Simulation summary

When K4Sn5Si7P12 (Pm) is calculated with PBE, the mean atomic volume is 25.9 Å3/atom.
When O substituting for N (site 6 of 6) in In5AlN6 (P3m1) (1 in 18) is calculated with PBEsol (remark: doubtful), the substitutional energy is -2.40 eV.
When a (11-20) film of LuLa (about 11 Å thick, with Sc for the outermost La) is calculated with PBEsol, the avg. NN distance r$_{NN}$ is 3.338 Å, the z$_{max}$ − z$_{min}$ of the atomic positions is 8.473 Å and the substituent–host nearest-neighbor distance in the film is 3.281 Å.
When the point defect N$_\text{S}$ in HfSSe (P3m1, no. 156) (substitution level 1/9) is calculated with PBE, the calculated widest band gap in the vicinity of the Fermi level is 0.622 eV and the calculated occupied-unoccupied gap is 0.000 eV.
When PbO (Pmn2$_1$, no. 31) is calculated with HSE06@PBE, the calculated E$_g$ (direct) is 2.708 eV. When PbO (P4/nmm) is measured, the smallest direct gap is 2.84 eV (300 K, optical absorption).
We ran r²SCAN on rock-salt AlAs (Fm-3m) and found that its mean atomic volume is 18.2 Å3/atom. Experiment gives AlAs (F-43m) a volume of 22.67 Å³/atom (diffraction).
When YSc$_2$AlN$_4$ (11$\bar{2}$0) (R3m, no. 160) (4.7 Å thin film) is calculated with LDA, the valence band maximum below the vacuum level is 3.82 eV.
We ran r²SCAN on the (10-10) surface of CsCdBr3 (P63/mmc) (19.8 Å film) and found that its EA is 2.42 eV.
When the (100) surface of Ga5AsSb4 (Imm2) (8.7 Å film) is calculated with PBE, the EA is 3.99 eV.
When the point defect O$_\text{F}$ (next to 1 Hg) in Cs$_2$HgF$_4$ (I4/mmm, no. 139) (-1.5% biaxial strain in the (001) plane (indexed on the ordered cell), 1 in 20) is calculated with PBE, the cell spin magnetic moment is 1 Bohr magnetons and the maximum spin magnetic moment on a single atom is 0.405 Bohr magnetons.
We ran PBE on a neutral Si vacancy (site 2 of 2) in GeSi3O8 (C2/m) (36-atom cell, from the pure elements) and found that its E$_f$ is 13.65 eV.
We ran PBEsol on Pb$_2$HfTiO$_6$ (P4/mmm, no. 123) and found that its density is 9.378 g/cc, its avg. NN distance r$_{NN}$ is 2.148 Å, its unit-cell parameter a is 5.674 Å, its c-axis lattice parameter is 4.052 Å and its mean bond length at the Pb site for 12-fold coordination is 2.847 Å.
We ran SevenNet-0 (machine-learned potential) on PdMg$_3$ (111) (Pm$\bar{3}$m, no. 221) (7.2 Å thin film) and found that its E$_{surf}$ is 0.70 J m⁻².
When a two-dimensional structure of BiSb$_3$Te$_6$ (Cm, no. 8) (2 monolayers) is calculated with HSE06, the calculated electronic band gap is 0.66 eV. In experiments on bulk BiSb3Te6 (alloy, R-3m), the band gap is 0.17 eV (FTIR absorption edge).
When AlB$_2$N$_3$ (100) (I$\bar{4}$m2, no. 119) (6.8 Å thin film) is calculated with PBEsol, the EA is 4.01 eV.
We ran PBEsol on Cr substituting for Mn in Mg3MnNi2 (Fd-3m) (1 in 4) and found that its electronic DOS in a window of about ±0.4 eV centered on the Fermi energy is 0.595 states/eV per atom, its spin polarization near the Fermi level is 13.41 %, its cell spin magnetic moment is 11.45 Bohr magnetons and its maximum spin magnetic moment on a single atom is 2.924 Bohr magnetons.
When a neutral As-on-B antisite (next to 6 B) in B6As (R-3m) (28-atom cell) is calculated with PBE, the mean radial shift ⟨Δr⟩ of the defect's first neighbours (negative if inward) is 0.155 Å and the maximum displacement of a host atom from its unrelaxed position is 0.357 Å.
We ran PBE on zinc-blende CdSe (110) (F$\bar{4}$3m, no. 216) (11.0 Å thin film) and found that its EA is 4.49 eV. Experiment gives CdSe (hexagonal, P63mc) an electron affinity of 4.95 eV.
When Ag substituting for In (4-fold site) in Pt3In7 (Im-3m) (1 in 28) is calculated with PBEsol (remark: doubtful), the substitutional energy is 0.99 eV.
We ran PBEsol on hexagonal close-packed Sr (10$\bar{1}$0) (3.6 Å thin film) and found that its E$_{surf}$ is 0.43 J m⁻².
We ran MS2 on the point defect Va$_\text{Se}^{0}$ (next to 3 Ga) in YGaSe$_3$ (P3m1, no. 156) (35-atom cell, chemical potentials of the pure elements) (remark: doubtful: it includes the strain energy of another functional's geometry) and found that its E$_f$ is 3.02 eV.
We ran EAM (force field) on Fe$_2$CoNi (P4/mmm, no. 123) and found that its minimum optical phonon frequency ω$_{min}$ at the Γ point (imaginary modes negative) is 139.5 1/cm.
When tetragonal YOCl (100) (P4/nmm, no. 129) (9.8 Å thin film) is calculated with PBEsol, the EA is 1.76 eV.
When the point defect Te$_\text{Br}$ in a sheet of Ge$_2$PBr (doped with 25% tellurium) is calculated with r²SCAN, the WF is 5.33 eV.
When the point defect Va$_\text{Si}^{0}$ (site 2 of 5) in 15R-SiC (70-site supercell) is calculated with PBEsol+D3(BJ), the calculated occupied-unoccupied gap is 0.000 eV.
We ran PBE on the (11-20) surface of MgZn3O4 (P3m1) (4.9 Å film) and found that its avg. NN distance r$_{NN}$ is 1.916 Å, its film thickness (nucleus to nucleus) is 3.308 Å and its minimum nearest-neighbour distance is 1.869 Å.
When the (0001) surface of layered hexagonal AlN (P63/mmc) (8.4 Å film) is calculated with HSE06@PBE, the EA is 1.80 eV. As measured, AlN (wurtzite, P63mc) has an electron affinity of 1.9 eV (298 K).
We ran PBE+D4 on a sheet of InSbTe3 (R3m) (3 layers) (remark: doubtful) and found that its WF is 4.47 eV.
When TaWMo$_2$S$_5$Se$_3$ (Pm, no. 6) is calculated with r²SCAN+rVV10 (remark: doubtful: it includes the strain energy of another functional's geometry), the enthalpy of formation is -0.94 eV per atom.
When a sheet of AsSbSeTe2 (R3m) (3 layers) is calculated with PW91 (remark: doubtful), the valence band maximum below the vacuum level is 4.63 eV.
We ran optB88-vdW on Pt$_3$Hg (111) (Pm$\bar{3}$m, no. 221) (4.6 Å thin film) and found that its WF is 5.42 eV.
We ran PBEsol on the point defect H$_\text{i}^{0}$ in HfTiSi$_2$ (Pmc2$_1$, no. 26) (32-atom cell, chemical potentials of the pure elements) and found that its E$_f$ is 0.02 eV.